DFT results

TiCoSi (Pnma), pressure: 4 GPa by DFT (PBEsol) -> volume per atom 12.4 A^3/atom
CaRhAs (P2$_1$3) by DFT (PBEsol) -> volume per atom 21.2 A^3/atom
C18H12P4 (P-1) by r2SCAN+D3(BJ) -> volume per atom 12.5 A^3/atom
MgLa$_2$CoC (P4/mmm), pressure: 2 GPa by r2SCAN meta-GGA -> volume per atom 21.4 A^3/atom
VTaSiC$_3$ (P3m1) by DFT (PBEsol) -> volume per atom 11.8 A^3/atom
Ta3ZnN (Cmcm), at 6 GPa by DFT (PBEsol) -> volume per atom 13.6 A^3/atom
Li$_5$Ge (R32) by DFT (PBEsol) -> volume per atom 15.7 A^3/atom
MgVO$_3$ (Cmcm) by HSE06 hybrid DFT -> volume per atom 13.8 A^3/atom [experiment: MgVO3 (Cmmm): volume = 13.88 Å³/atom (diffraction)]